Calculated properties

UCoGa5 intermetallic in P4/mmm, No. 123, +1% uniaxial strain along [001] by PET-OMat-S (machine-learned potential) → volume 17.4 Å³/atom; vs measured: unstrained UCoGa5 (P4/mmm): volume = 17.21 Å³/atom (diffraction)
KInSe2 (potassium indium selenide) in R-3m, No. 166 by DFT (PBEsol) → volume 26.8 Å³/atom; vs measured: KInSe2 (C2/c): volume = 31.17 Å³/atom (diffraction)
Ti2Ag intermetallic in I4/mmm, No. 139, -2.25% uniaxial strain along [001] by DFT (PBEsol) → volume 16.6 Å³/atom
C4H5BrN2O in P-1, at 4 GPa by rVV10 → volume 9.1 Å³/atom; vs measured: C4H5BrN2O (P-1) at ambient pressure: volume = 11.53 Å³/atom (293 K, diffraction)
Al2Ga2BP5 in R3m, R3m order with 14% unlike pairs by DFT (PBEsol) → volume 18.5 Å³/atom
zinc metatitanate in R32, No. 155 by HSE06 hybrid DFT → volume 10.4 Å³/atom
Hf4SnS7Se3 in P3m1, +1.6% uniaxial strain along [11-20] by rev-vdW-DF2 → volume 23.3 Å³/atom
C4H11NO2 in P21/c, No. 14, at 3 GPa by HSE06+D3(BJ) → volume 6.5 Å³/atom; vs measured: C4H11NO2 (P21/c) at ambient pressure: volume = 7.95 Å³/atom (200 K, diffraction)
RhNi7 intermetallic in Fm-3m, No. 225 by DFT (PBEsol) → volume 10.9 Å³/atom
LaMoN3 (lanthanum molybdenum nitride) in P21/m, No. 11, +2% biaxial strain in the (001) plane by DFT (PBEsol) → volume 16.7 Å³/atom
Zr2CoGe (zirconium cobalt germanide) in P21/m, No. 11, +1% biaxial strain in the (010) plane by PET-OMat-S (machine-learned potential) → volume 18.1 Å³/atom
C2H5N11O2 in P-1, No. 2, at 3 GPa by PET-OMat-S+D3(BJ) (machine-learned potential) → volume 9.2 Å³/atom; vs measured: C2H5N11O2 (P-1) at ambient pressure: volume = 10.44 Å³/atom (153 K, diffraction)
ordered CoAl0.5In0.5O4 in P-1, No. 2 by DFT (PBEsol) → volume 9.6 Å³/atom
AgCdGaTe3 in Cc by PET-OMAD-S+D3(BJ) (machine-learned potential) → volume 30.3 Å³/atom
Cr6GaGe in Pm-3 by MACE-MPA-0 (machine-learned potential) → volume 12.1 Å³/atom
NiAl2Cu5 intermetallic in Pmmm, No. 47 by r2SCAN meta-GGA → volume 12.0 Å³/atom